Calculated properties

Y2O2BrI (space group P4mm) / HSE06+D3 / a-axis length 3.865 angstrom / c 9.013 angstrom / ρ 5.139 g/cc / mean NN distance 2.570 angstrom / average interlayer spacing 9.013 angstrom
Hf2Ta3Ge4 (space group P21/c) / r²SCAN / a-axis length 6.957 angstrom / b-axis length 6.936 angstrom / c 6.824 angstrom
InGa2Te3, ultrathin sheet / GGA-PBEsol / a-axis length 4.134 angstrom / b-axis length 24.23 angstrom / thickness t measured between outermost atomic centres 5.550 angstrom
Ti4C2GeSn (space group P-6m2), zinc-for-tin substitution, substitution level 1/4 / r²SCAN / a-axis length 3.110 angstrom / c 13.31 angstrom / average bond length at the dopant site (12 nearest neighbors) 3.015 angstrom / ΔV/V (per-atom volumes) -1.087 %
CoPt3Se8 (space group R-3m) / r2SCAN+rVV10 / a-axis length 7.300 angstrom / c 16.59 angstrom / ρ 8.303 g/cc / mean NN distance 2.432 angstrom / average interlayer spacing 5.530 angstrom
KReF6 (space group R-3m) / r²SCAN / a-axis length 7.521 angstrom / c 7.354 angstrom / ρ 4.692 g/cc / mean NN distance 2.016 angstrom / mean Re–neighbor distance (6 nearest neighbors) 1.904 angstrom
TiCoPtCu (space group Pmmm), gold-for-platinum substitution, substitution level 1/8 / r²SCAN / a-axis length 3.522 angstrom / b-axis length 3.738 angstrom / c 3.938 angstrom / average bond length at the dopant site (12 nearest neighbors) 2.665 angstrom / ΔV/V (per-atom volumes) 0.574 %
Hf3TiS7Se (space group Cm) / r2SCAN+D3(BJ) / a-axis length 13.36 angstrom / b-axis length 3.595 angstrom / c 12.43 angstrom
beta-Al2TiO5 (space group Cmcm), Ru substituting for Ti, 16.7% Ru / HSE06 / a-axis length 3.603 angstrom / b-axis length 9.352 angstrom / c 9.635 angstrom / average bond length at the dopant site (6 nearest neighbors) 1.980 angstrom / ΔV/V (per-atom volumes) 0.452 %
CaPdAlGe (space group R3m) / r²SCAN / a-axis length 4.283 angstrom / c 15.76 angstrom / ρ 4.899 g/cc / mean NN distance 2.664 angstrom / mean Pd–neighbor distance (6 nearest neighbors) 2.583 angstrom
Y4SnN2S (space group P-6m2) / r²SCAN / a-axis length 3.581 angstrom / c 13.94 angstrom
Ru / GGA-PBEsol / a-axis length 2.690 angstrom / c 4.251 angstrom; vs expt.: a = 2.699, c = 4.273 Å (hcp)
Fe6CoGe (space group P4/mmm) / GGA-PBEsol / a-axis length 3.964 angstrom / c 5.677 angstrom
MgCuS2 (space group P3m1) / r²SCAN / a-axis length 3.810 angstrom / c 6.353 angstrom / ρ 3.159 g/cc / mean NN distance 2.320 angstrom / shortest interatomic distance 2.300 angstrom
Ge5Si (space group P31m), As substituting for Si, 8.33% As / r²SCAN / a-axis length 6.901 angstrom / c 6.528 angstrom / average bond length at the dopant site (4 nearest neighbors) 2.506 angstrom / ΔV/V (per-atom volumes) 0.719 %
PdAu2Cu4Sn5 (space group P3m1) / r²SCAN / a-axis length 4.168 angstrom / c 15.44 angstrom
Cu2Fe3Al3 (space group Immm) / GGA-PBEsol / a-axis length 2.788 angstrom / b-axis length 4.064 angstrom / c 16.48 angstrom / ρ 6.679 g/cc / mean NN distance 2.454 angstrom / mean Cu–neighbor distance (14 nearest neighbors) 2.654 angstrom
ScNi2Au (space group P4/mmm) / r²SCAN / a-axis length 3.922 angstrom / c 3.662 angstrom
MgB2F8 (space group C2/m) / r2SCAN+D3(BJ) / a-axis length 8.809 angstrom / b-axis length 5.089 angstrom / c 5.566 angstrom
Ba3Au4Al4 (space group I-42m) / GGA-PBEsol / a-axis length 8.144 angstrom / c 8.112 angstrom
Pt3ZrTeSe7 (space group P3m1), bromine-for-selenium substitution (site 7 of 7), substitution level 1/21 / r2SCAN+D3(BJ) / a-axis length 3.777 angstrom / c 22.47 angstrom / average bond length at the dopant site (3 nearest neighbors) 2.705 angstrom / ΔV/V (per-atom volumes) 1.370 %
Ruddlesden–Popper Sr3Ti2O7 (space group I4/mmm), Zr substituting for Ti, 1 in 8 / r²SCAN / a-axis length 3.934 angstrom / c 20.42 angstrom / average bond length at the dopant site (6 nearest neighbors) 2.049 angstrom / ΔV/V (per-atom volumes) 2.010 %
Ba2CaReO6 (space group I4/m) / GGA-PBEsol / a-axis length 5.878 angstrom / c 8.315 angstrom; vs expt.: a = 5.902, c = 8.383 Å (20 K, powder X-ray diffraction)
Bi2O3 (space group P31c) / GGA-PBEsol / a-axis length 7.681 angstrom / c 5.999 angstrom / ρ 10.10 g/cc / mean NN distance 2.149 angstrom / mean O–neighbor distance (3 nearest neighbors) 2.297 angstrom; vs expt.: Bi2O3 (α, P21/c): density = 9.2 g/cm³ (directly measured density)